Calculated properties

PBE predicts that CuGaN2Rb (space group P-4m2) (+1% uniaxial strain along [001]) has a computed band gap of 0.00 eV.

GW (G₀W₀@PBE) gives 2H-CSi a computed minimum direct energy gap of 4.968 eV. When CSi (3C, F-43m) is measured, the smallest direct gap is 6.0 eV (298 K).

PBEsol gives AlCHf3 (space group Pm-3m) (on the lattice of Ti3AlC) a mean nearest-neighbour (NN) spacing of 2.243 Å and an average of the 2 shortest interatomic distances from the Hf site of 2.071 Å.

PBE+D3(BJ) gives AlGa2InS6 (space group R3) a mh* (harmonic average over directions) of 0.621 m_e.

PBEsol gives Bi2FeO6Sc (space group P4/mmm) a frequency of the lowest Γ-point optical mode (negative values denote imaginary frequencies) of -200.7 1/cm.

PBEsol predicts that Co2Fe2Mn (space group Fmmm) has a volume of 10.9 Å³ per atom.

PBEsol gives Mn3NNi (space group P-4m2) (+2.4% biaxial strain in the (001) plane) a net magnetization of 0.00 μB/atom.

LDA gives Cd3O4Zn (space group Cm) a ρ of 6.667 g/cm3, a mean nearest-neighbour (NN) spacing of 2.052 Å, a lattice constant a of 11.52 Å, a b-axis lattice constant of 3.412 Å, a c lattice constant of 5.999 Å and a lattice angle β of the conventional cell of 99.61 deg.

LDA gives CrPtSe4 (space group P2/m) (remark: doubtful: it includes the strain energy of another functional's geometry) an enthalpy of formation of -0.33 eV per atom.

PBE predicts that CuGaSiO4 (space group Cc) has a volume of 11.8 Å³ per atom.

PBE predicts that C2RuW (space group P3m1) has a mean magnitude of the group velocity on the Fermi surface of 2.958 10⁵ m/s.

r2SCAN+rVV10 gives gray selenium (Se) (-0.75% uniaxial strain along [11-20]) (remark: doubtful: it relaxed to a cell whose proportions differ from the given one's by over 8%) a CBM effective mass of 0.20 m_e.

MACE-MPA-0 (machine-learned potential) predicts that corundum-type Cr2O3 (+1% biaxial strain in the (10-10) plane) has a volume of 10.4 Å³ per atom. Experimentally, unstrained Cr2O3 (R-3c) has a volume of 9.65 Å³/atom (diffraction).

r2SCAN gives InN2Y (space group Imm2) (remark: doubtful) a mh* (harmonic average over directions) of 0.823 m_e.

r2SCAN gives Si3Sn (space group P-4m2) (+0.8% biaxial strain in the (001) plane) a volume of 23.7 Å³ per atom.

rev-vdW-DF2 predicts that CoFe3Te4 (space group P-4m2) (+3% biaxial strain in the (001) plane, other dimensions held) has a mean nearest-neighbour (NN) spacing of 2.539 Å, a smallest first-neighbour distance of tellurium of 2.479 Å and a longest Te bond length in the first coordination shell of 2.599 Å.

PBEsol gives Cs3O8Ta (space group I-42m) a volume of 18.4 Å³ per atom.

r2SCAN predicts that C7NbTa6 (space group R-3m) (at 3 GPa) has a volume of 11.1 Å³ per atom.

r2SCAN predicts that Ge4SeSn4Te7 (space group Cm) (-2.25% biaxial strain in the (100) plane) has a lattice constant a of 31.10 Å, a b-axis lattice constant of 4.211 Å, a c lattice constant of 7.336 Å, a ρ of 6.024 g/cm3, a mean nearest-neighbour (NN) spacing of 2.810 Å and a smallest first-neighbour distance of selenium of 2.574 Å.

PBE+D3(BJ) gives PtSe4Ti (space group P2/m) a volume of 20.7 Å³ per atom.

PBE+D3(BJ) predicts that Cd2SeTe (space group R3m) (+2% biaxial strain in the (0001) plane, other dimensions held) has an E(ε) − E(0) of 7.603 meV atom⁻¹ and an average of the two in-plane principal stresses (tension taken as positive) of 1.817 GPa.

LDA predicts that S3TeZn4 (space group Cm) has a CBM effective mass of 0.15 m_e.

PBE+D3(BJ) gives MoSeTe (space group P-6m2) (+0.5% biaxial strain in the (0001) plane) a computed band gap of 0.58 eV.

LDA gives hexagonal graphite (C) (-2.4% biaxial strain in the (0001) plane, other dimensions held) a frequency of the lowest Γ-point optical mode (negative values denote imaginary frequencies) of 45.63 1/cm.

PBE+D3(BJ) gives SnSe2 (space group Ibam) a volume of 31.3 Å³ per atom. Measurements on SnSe2 (P-3m1) find a volume of 25.74 Å³/atom (diffraction).

PET-OMat-S (machine-learned potential) predicts that a 2D form of BiSbSe2Te (remark: without LO-TO splitting) has an ω_max(Γ) of 177 1/cm.

r2SCAN gives B2 AlIr (at 7.5 GPa) a volume of 13.1 Å³ per atom.

PBE predicts that CsLiO6Ta2 (space group R3m) (remark: doubtful: it includes the strain energy of another functional's geometry) has an enthalpy of formation of -2.45 eV per atom.

SevenNet-l3i5 (machine-learned potential) predicts that W6FeNi (space group Pm-3) (remark: without LO-TO splitting) has an ω_max(Γ) of 245 1/cm.

LDA predicts that Ge2Si2TiZr (space group P2) (+1% biaxial strain in the (001) plane) has a DOS within ~0.4 eV of EF of 0.381 states/eV per atom.

PET-OMAD-S (machine-learned potential) gives LuS7ScSi2 (space group C2) (at 8 GPa) a volume of 19.4 Å³ per atom.

CHGNet 0.3.0 (machine-learned potential) gives CdAs2 (space group I4122) (+3% biaxial strain in the (001) plane, other dimensions held) (remark: without LO-TO splitting) an ω_max(Γ) of 205 1/cm.